W2MoReS8 (Pm) was studied in LDA, where its formation energy equals -0.91 eV/atom.

Within HSE06@PBE, LiAlSn2O6 (R3) (-1.2% biaxial strain in the (0001) plane) is found to have a computed minimum direct band gap of 4.521 eV.

In5GaN6 (Pm) was studied in PBE, where its atomic volume equals 15.3 Å³ per atom.

GeTiO4 (P63) was studied in PBE, where its atomic volume equals 21.7 Å³ per atom.

Within PBE+D3(BJ), GeSiSb2 (R3m) is found to have an atomic volume of 31.3 Å³ per atom.

TiTaCSi (R3m) was studied in r2SCAN, where its density of states within about 0.2 eV of the Fermi energy equals 0.553 states/eV per atom and its average Fermi velocity equals 4.676 10⁵ m/s.

ZrSi2N4 (Pm) (on the lattice of GeSi2N4) was studied in PBE0@PBE, where its computed Eg equals 3.46 eV.

Within PBE, PdTe2 (P-3m1) (+1.2% biaxial strain in the (0001) plane) (remark: without LO-TO splitting) is found to have a highest-frequency Γ mode without LO–TO splitting of 174 cm-1.

ordered Sn0.2Ge0.1Si0.7 (Cm) (-2% biaxial strain in the (010) plane) was studied in PBEsol (remark: doubtful: the gap is so narrow that the bands may be inverted), where its reciprocal of the direction-averaged inverse hole effective mass equals 0.170 m_0.

BiGaO3 (R3c) was studied in MACE-MPA-0 (machine-learned potential), where its atomic volume equals 12.6 Å³ per atom.

YScIn2N4 (Pm) (+3% biaxial strain in the (001) plane) was studied in r2SCAN, where its me* equals 0.20 m_0.

PbMgO2 (P4/nmm) was studied in PBE, where its bulk modulus B0 equals 38 GPa.

Within PBEsol, ordered CdTe0.75S0.25 (Cm) is found to have a reciprocal of the direction-averaged inverse hole effective mass of 0.140 m_0.

Within PBEsol, YLuAl2O6 (R3) (remark: doubtful) is found to have a reciprocal of the direction-averaged inverse hole effective mass of 1.739 m_0.

Fe2PBi (P-6m2) was studied in PBE, where its density of states within about 0.2 eV of the Fermi energy equals 1.230 states/eV per atom, its average Fermi velocity equals 2.012 10⁵ m/s, its near-EF spin polarization equals -67.14 % and its maximum local spin moment equals 1.151 μB.

Within LDA, ordered PbS0.25Se0.5Te0.25 (Pmmm) (remark: without LO-TO splitting) is found to have a highest-frequency Γ mode without LO–TO splitting of 180 cm-1.

ScGaAl2O6 (P-3m1) was studied in PBE (remark: without LO-TO splitting), where its highest-frequency Γ mode without LO–TO splitting equals 731 cm-1.

ordered Ga0.5Al0.5As (P-4m2) (-3% biaxial strain in the (001) plane) was studied in PBEsol, where its computed minimum direct band gap equals 1.183 eV.

Ag2Se (disilver selenide) (Pn-3m) was studied in PBE+D3, where its atomic volume equals 30.2 Å³ per atom. When Ag2Se (P212121) is measured, the volume is 19.80 Å³/atom (diffraction).

Na2Hg (I4/mcm) was studied in PBE, where its density equals 4.469 g/cm3, its mean NN distance equals 3.223 Å, its unit cell dimension a equals 7.575 Å, its c-axis lattice parameter equals 6.387 Å and its average distance from the Hg site to its 10 nearest neighbors equals 3.229 Å.

Pt3In3Sn2 (Pmm2) was studied in PBE, where its density of states within about 0.2 eV of the Fermi energy equals 0.341 states/eV per atom.

Within LDA, NaCuS (P4/nmm) (remark: doubtful: the gap is so narrow that the bands may be inverted) is found to have a reciprocal of the direction-averaged inverse hole effective mass of 0.221 m_0.

Within AM05, Na2LiOs2O6 (R-3) is found to have a net magnetic moment μ of 0.05 μB/atom.

ordered Al0.5In0.5CuO2 (P-3m1) (-1.6% biaxial strain in the (0001) plane) was studied in PBEsol, where its atomic volume equals 11.5 Å³ per atom.

Within PBE+D4, WZ indium monoarsenide (remark: doubtful) is found to have a polycrystalline shear modulus in the Voigt-Reuss-Hill approximation of 22.12 GPa, a VRH Young's modulus of 58.40 GPa, an elastic stiffness c11 of 84.26 GPa, an elastic stiffness c12 of 46.49 GPa, an elastic stiffness c13 of 29.56 GPa and an elastic stiffness c33 of 107.3 GPa. Experimentally, InAs (F-43m) has a shear modulus of 28 GPa and a Young's modulus of 74 GPa.

Within PET-OMat-S (machine-learned potential), cinnabar-type cadmium(II) telluride is found to have an elastic Debye temperature θD of 162.9 K. In the lab, CdTe (sphalerite, F-43m) shows a Debye temperature of 158 K (best fit to thermal property data).

ordered Ga0.25Al0.75N (P-43m) was studied in PBEsol (remark: doubtful), where its reciprocal of the direction-averaged inverse hole effective mass equals 0.628 m_0.

Within PW91, TiB (Pnma) is found to have a density of states within about 0.4 eV of the Fermi energy of 0.555 states/eV per atom.

NaAgH2O2 (Pma2) (-1.2% biaxial strain in the (010) plane) was studied in PBEsol (remark: doubtful), where its reciprocal of the direction-averaged inverse hole effective mass equals 2.692 m_0.

CdMnSSe (Cm) (-1% biaxial strain in the (001) plane) was studied in SevenNet-0 (machine-learned potential), where its strain energy per atom equals 0.844 meV atom⁻¹ and its mean biaxial stress (tension positive) equals -0.519 GPa.

Cd2AsI (R3m) was studied in PET-MAD-S 1.6 (machine-learned potential), where its atomic volume equals 33.6 Å³ per atom.

Co2InCu (Cm) was studied in r2SCAN (remark: doubtful: it includes the strain energy of another functional's geometry), where its formation energy equals 0.23 eV/atom.